monoclinic TlSbF$_{6}$ (C2/m), biaxial ε$_{∥}$ = +0.5%, (001) plane by HSE06 => calculated band gap 5.37 eV
tetragonal Sc$_{2}$RuCd$_{2}$ (I4/mmm), in the Sc$_{2}$RuZn$_{2}$ lattice by PBEsol => calculated band gap 0.00 eV
orthorhombic SnPb$_{3}$C$_{2}$Ge$_{2}$ (Pmm2), +1.6% equibiaxial strain in (001), other strain components zero by HSE06 => calculated band gap 0.00 eV
FeAl (Pm-3m) by GW (G0W0 from PBEsol) => calculated band gap 0.00 eV; vs experimental value: band gap 0 eV (metallic, no gap)
AgGaTe2 (I-42d), -3% biaxial strain in the (110) plane by DD-r²SCANH => calculated band gap 1.43 eV; vs experimental value: unstrained AgGaTe2 (chalcopyrite, I-42d): band gap 1.32 eV (300 K)
trigonal BaZnO$_{2}$ (P3$_{1}$21) by BEEF-vdW => calculated band gap 2.42 eV
cubic ReCu$_{4}$In (F$\bar{4}$3m) by HSE06 => calculated band gap 0.00 eV
L10 VIr, +1% equibiaxial strain in (100), other strain components zero by HSE06 => calculated band gap 0.00 eV
Mg3Cd3Se2Te4 (P3m1), +1% biaxial strain in the (0001) plane, other dimensions held by GW (G0W0 from r²SCAN) => calculated band gap 2.04 eV
rhombohedral SbP$_{3}$ (R3) by HSE06 => calculated band gap 1.38 eV
orthorhombic Hf$_{2}$N$_{2}$Se (Immm) by GLLB-SC => calculated band gap 3.48 eV
Mo5W (Cmmm) by r2SCAN => calculated band gap 0.00 eV
tetragonal SiTe$_{2}$ (I$\bar{4}$2d), uniaxial [001] strain of -1.6% by HSE06 => calculated band gap 1.74 eV
orthorhombic Ge$_{3}$Si$_{3}$C$_{2}$ (Pmm2), 4.5 GPa by HSE06 (remark: doubtful) => calculated band gap 0.35 eV
Pb4SSe2Te (R3m), -1.5% biaxial strain in the (11-20) plane by HSE06 => calculated band gap 0.70 eV
monoclinic Zn$_{2}$ZrO$_{4}$ (C2/m) by SCAN+rVV10 => calculated band gap 3.33 eV